DFT results

[DFT (PBEsol)] Y6Mg2AlIn3 [I4mm] (remark: without LO-TO splitting): highest-frequency Γ mode without LO–TO splitting = 234 cm^-1
[DFT (PBEsol)] cubic perovskite cesium magnesium chloride, at 2 GPa (remark: without LO-TO splitting): highest-frequency Γ mode without LO–TO splitting = 287 cm^-1
[optPBE-vdW] SrTl2P2 [P63/mmc] (remark: without LO-TO splitting): highest-frequency Γ mode without LO–TO splitting = 230 cm^-1
[DFT (r2SCAN)] Ag2O4SiZn [Pc, no. 7], +1.5% biaxial strain in the (001) plane (remark: without LO-TO splitting): highest-frequency Γ mode without LO–TO splitting = 923 cm^-1
[MACE-MPA-0 (machine-learned potential)] AlAu4Ti [Cmmm, no. 65] (remark: without LO-TO splitting): highest-frequency Γ mode without LO–TO splitting = 237 cm^-1
[MACE-MPA-0 (machine-learned potential)] NiRu5 [P-6m2, no. 187] (remark: without LO-TO splitting): highest-frequency Γ mode without LO–TO splitting = 234 cm^-1
[BEEF-vdW] In2NP [P3m1, no. 156] (remark: without LO-TO splitting): highest-frequency Γ mode without LO–TO splitting = 500 cm^-1
[MACE-MPA-0 (machine-learned potential)] chromium tetraboride (CrB4) [Immm, no. 71] (remark: without LO-TO splitting): highest-frequency Γ mode without LO–TO splitting = 877 cm^-1
[PET-OMat-S (machine-learned potential)] Au5LaZn [I-4m2, no. 119] (remark: without LO-TO splitting): highest-frequency Γ mode without LO–TO splitting = 171 cm^-1
[SevenNet-l3i5 (machine-learned potential)] AlB2-type zirconium diboride [P6/mmm, no. 191], -2.4% uniaxial strain along [1-100], other dimensions held (remark: without LO-TO splitting): highest-frequency Γ mode without LO–TO splitting = 801 cm^-1
[optB86b-vdW] Ni2Ti [Fd-3m, no. 227] (remark: without LO-TO splitting): highest-frequency Γ mode without LO–TO splitting = 412 cm^-1
[DFT (r2SCAN)] K2Na2Te4Ti [C222, no. 21] (remark: without LO-TO splitting): highest-frequency Γ mode without LO–TO splitting = 288 cm^-1
[DFT (r2SCAN)] BiClO2Pb [Cmcm, no. 63] (remark: without LO-TO splitting): highest-frequency Γ mode without LO–TO splitting = 540 cm^-1
[DFT (r2SCAN)] MoPt2-type Pt2V [Immm, no. 71], +2% biaxial strain in the (001) plane (remark: without LO-TO splitting): highest-frequency Γ mode without LO–TO splitting = 205 cm^-1
[DFT (r2SCAN)] GeSi2 [P-3m1, no. 164], at 1.5 GPa (remark: without LO-TO splitting): highest-frequency Γ mode without LO–TO splitting = 505 cm^-1
[SevenNet-0 (machine-learned potential)] tin dioxide (SnO2) [Pnma, no. 62] (remark: without LO-TO splitting): highest-frequency Γ mode without LO–TO splitting = 587 cm^-1; vs observed: SnO2 (rutile, P42/mnm): highest zone-centre phonon = 779.2 cm⁻¹ (powder, Raman)